Calculated properties

- Ni2SrGe2(101) surface (I4/mmm), d_slab = 15.3 Å: DFT-PBEsol computed band-gap energy 0.0 eV; vs experiment: bulk Ni2SrGe2 (ThCr2Si2 type, I4/mmm): band gap 0 eV (a metal, no gap)
- Ir3Mn (P6_3/mmc): r²SCAN+rVV10 (remark: not the ground state) computed band-gap energy 0.0 eV
- CoTi3Zr3S2 (P-62m): DFT-PBEsol computed band-gap energy 0.0 eV
- TiSi(100) surface (Cmmm), d_slab = 5.4 Å: DFT (r2SCAN) computed band-gap energy 0.0 eV; vs experiment: bulk TiSi (Pnma): band gap 0 eV (metallic, no gap)
- Ni3RuY4 (P4/mmm): DFT (r2SCAN) computed band-gap energy 0.0 eV
- Ga2CuInO4(11-20) surface (P-6m2), d_slab = 7.5 Å: MS2 computed band-gap energy 0.0 eV
- NiCoRu2Sr4Si4 (I-42m): PBEsol+DMFT computed band-gap energy 0.0 eV
- AlCoNb (Pnma): TASK computed band-gap energy 0.0 eV
- Nb4NiP (P4/mcc), (101) surface, 7.7 Å film: hybrid DFT (HSE06) computed band-gap energy 0.0 eV
- SnMgN2, thin (100)-oriented layer, ~9 Å slab cut parallel to {10-10} of the hexagonal parent structure, with Ge occupying the outermost Sn sites: hybrid DFT (HSE06) computed band-gap energy 1.8 eV
- Ru5Ti4Si(110) surface (P4/mmm), d_slab = 8.6 Å: hybrid DFT (HSE06) computed band-gap energy 0.0 eV
- Ag2AsSe3 (Imm2): hybrid DFT (HSE06) computed band-gap energy 0.0 eV
- Hg2Cd2Te3S (P1): DFT (r2SCAN) computed band-gap energy 0.3 eV
- CuPt5Co4(110) surface (P4/mmm), d_slab = 7.6 Å: hybrid DFT (HSE06) computed band-gap energy 0.0 eV
- Sc5CuZn4 (P4/mmm), (101) surface, 9.6 Å film: DFT-PBEsol computed band-gap energy 0.0 eV
- ScTbGe, thin (001)-oriented layer, approx. thickness 8 Å, Y instead of the outermost Tb: hybrid DFT (HSE06) computed band-gap energy 0.0 eV
- SnRuCa(100) surface (P4/nmm), d_slab = 11.3 Å: HISS computed band-gap energy 0.0 eV
- L12 PtNi3 (Pm-3m), (311) surface, 6.5 Å film: HISS computed band-gap energy 0.0 eV
- BaSi2(010) surface (C2/m), d_slab = 4.2 Å: DFT (r2SCAN) computed band-gap energy 0.0 eV; vs experiment: bulk BaSi2 (Pnma): band gap 1.24 eV (diffuse reflectance)
- Zn4Ni5Cr(110) surface (P4/mmm), d_slab = 7.3 Å: DFT (r2SCAN) computed band-gap energy 0.0 eV
- Na2KSb(110) surface (Fm-3m), d_slab = 5.4 Å: hybrid DFT (HSE06) computed band-gap energy 0.8 eV; vs experiment: bulk Na2KSb (Fm-3m): band gap 1.0 eV
- RuNi4Ga5 (P4/mmm), (110) surface, 8.3 Å film: hybrid DFT (HSE06) computed band-gap energy 0.0 eV
- BiSeI (P2_1/m), freestanding sheet, thickness of 3 layers: HSE06+D3 computed band-gap energy 2.0 eV; vs experiment: bulk BiSeI (Pnma): band gap 1.3 eV (experimental value quoted from Springer Materials)
- Ta2Pd (P4/nmm), (100) surface, 8.2 Å film: r²SCAN+D3(BJ)-ATM computed band-gap energy 0.0 eV